First-principles data

## PtSSe (Cm), Cm order
PET-OMat-S (machine-learned potential) results
remark: doubtful: it includes the strain energy of another functional's geometry
formation enthalpy: -0.3 eV atom⁻¹

## ordered Mg0.5Zn0.5O (I-42d, no. 122), (100)-plane biaxial strain: -1%
PBEsol results
average volume per atom: 12 Å³/atom

## Cd3SSe2 (Cm, no. 8), uniaxially strained by -1.5% along [001]
r2SCAN results
d_max from Se to its first coordination shell: 2.671 Å
average lateral strain: 0.488 %

## ordered InSb0.5P0.5 (P-4m2, no. 115)
WC results
remark: without LO-TO splitting
highest phonon wavenumber at q = 0 (without LO–TO splitting): 279 cm^-1

## GeSiS4 (I-4)
PBEsol results
remark: doubtful
hole eff. mass (directional harmonic avg.): 1.105 mₑ

## Ga3PAs2 (Pmn21, no. 31)
PBEsol results
formation enthalpy: -0.3 eV atom⁻¹

## W2MoO9 (Cmmm)
HSE06@PBE results
theoretical E_g: 1.9 eV

## WRe (Pm-3m, no. 221)
PBEsol results
remark: without LO-TO splitting
highest phonon wavenumber at q = 0 (without LO–TO splitting): 92 cm^-1

## Zr3Si3N8 (P-6, no. 174), cell parameters taken from Ge3Si3N8
HSE06 results
theoretical lowest direct band-gap energy E_dir: 2.020 eV

## cubic zinc telluride
PBEsol results
remark: doubtful
Voigt–Reuss–Hill shear modulus: 24.09 GPa
VRH-averaged elastic modulus E: 62.89 GPa
C11: 74.77 GPa
C12: 43.44 GPa
C44: 32.15 GPa
Poisson's ratio (Voigt–Reuss–Hill average): 0.305
measured: shear modulus 23.4 GPa, Young's modulus 61.3 GPa (bulk sample, nanoindentation), C11 71.3 GPa (cubic), C12 40.7 GPa (cubic), C44 31.15 GPa (cubic, single crystal, 298 K, constant E), Poisson's ratio 0.3

## In6AlAs7 (I-4m2)
r2SCAN+rVV10 results
remark: doubtful: it includes the strain energy of another functional's geometry
formation enthalpy: -0.4 eV atom⁻¹

## NiSi (P63/mmc)
PBE results
average volume per atom: 15 Å³/atom
measured: NiSi (Pnma): volume 12.15 Å³/atom (diffraction)

## L12 Pt3Ga
BLYP results
remark: doubtful
density of electronic states g(E) within roughly 0.2 eV on either side of the Fermi level: 0.793 states/eV per atom

## beta-copper(II) diphosphate, pressurized to 3 GPa
SevenNet-l3i5 (machine-learned potential) results
average volume per atom: 11 Å³/atom
measured: Cu2P2O7 (C2/m) at ambient pressure: volume 10.91 Å³/atom (diffraction)

## WMoSSe3 (P3m1, no. 156), (0001)-plane biaxial strain: +3%
GFN1-xTB (tight binding) results
average volume per atom: 20 Å³/atom

## Cd2GeSiO6 (R3), +0.8% uniaxial strain along [0001]
PBEsol results
E_strain: 0.445 meV per atom
uniaxial normal stress (compression negative): 1.628 GPa

## GaAl4As5 (Imm2), +0.5% uniaxial strain along [001]
LDA results
remark: without LO-TO splitting
highest phonon wavenumber at q = 0 (without LO–TO splitting): 366 cm^-1

## cadmium niobate (Fd-3m, no. 227)
PBE results
theoretical density: 6.022 g/cm³
average distance from each atom to its closest neighbor: 2.060 Å
a-axis lattice constant: 10.49 Å
average distance from the Nb site to its 6 nearest neighbors: 1.982 Å
measured: density 6.28 g/cm³ (cubic, 298 K), a = 10.372 Å (cubic, romeite type)

## Zn2InScO5 (P63/mmc)
r2SCAN results
remark: doubtful: it includes the strain energy of another functional's geometry
formation enthalpy: -2.3 eV atom⁻¹

## orthorhombic dicobalt phosphide
PBEsol results
average volume per atom: 10 Å³/atom
measured: volume 10.92 Å³/atom (diffraction)

## hafnium germanate (Cmmm, no. 65)
r2SCAN results
remark: doubtful: it includes the strain energy of another functional's geometry
formation enthalpy: -2.8 eV atom⁻¹

## Na4In2SbAs (P4/mmm, no. 123)
PBE results
remark: doubtful: it includes the strain energy of another functional's geometry
formation enthalpy: -0.2 eV atom⁻¹

## Sc2InAl3Cd3O12 (Cm, no. 8)
SevenNet-0 (machine-learned potential) results
average volume per atom: 12 Å³/atom

## platinum disulphide (P-3m1, no. 164), (0001)-plane biaxial strain: -1%
PBE+D3(BJ) results
ε_⊥ (normal to the (0001) plane): 1.610 %

## GaInAlN3 (C2/m, no. 12)
PBEsol results
theoretical density: 6.937 g/cm³
average distance from each atom to its closest neighbor: 2.106 Å
a-axis lattice constant: 15.94 Å
b: 3.047 Å
lattice parameter c: 5.301 Å
∠(a, c) of the conventional cell: 109.4 deg

## TiNbC (P3m1, no. 156)
LDA results
remark: doubtful: it includes the strain energy of another functional's geometry
formation enthalpy: -0.6 eV atom⁻¹

## Hf3Zr3O2 (C2), -2% biaxial strain in the (001) plane
PBEsol results
density of electronic states g(E) within roughly 0.2 eV on either side of the Fermi level: 0.655 states/eV per atom
E_strain: 12.29 meV per atom
mean in-plane normal stress in the tension-positive convention: -5.655 GPa

## CdCu2O3 (P3m1, no. 156)
PBE results
net spin moment: 0.2 Bohr magnetons per atom

## Ca2SrTi3O9 (Amm2, no. 38)
rigid-ion Morse (force field) results
remark: doubtful
lowest Γ-point phonon frequency excluding acoustic modes (imaginary reported as negative): 82.68 cm^-1

## Hf2ZrTiSi4 (Pm)
PBEsol results
formation enthalpy: -0.9 eV atom⁻¹

## RhCoAl2 (Fm-3m, no. 225)
r2SCAN results
lowest Γ-point phonon frequency excluding acoustic modes (imaginary reported as negative): 227.7 cm^-1

## BST 50/50 (Pm, no. 6), uniaxially strained by +1.5% along [010]
PBEsol results
remark: doubtful: the cells may differ in a second way, such as a distortion that only some of them made, so their differences needn't come from the stated change
a-axis lattice constant: 3.948 Å
lattice parameter c: 3.923 Å
average distance from each atom to its closest neighbor: 2.089 Å
minimum first-shell distance around Ti: 1.882 Å
d_max from Ti to its first coordination shell: 2.067 Å
average lateral strain: -0.509 %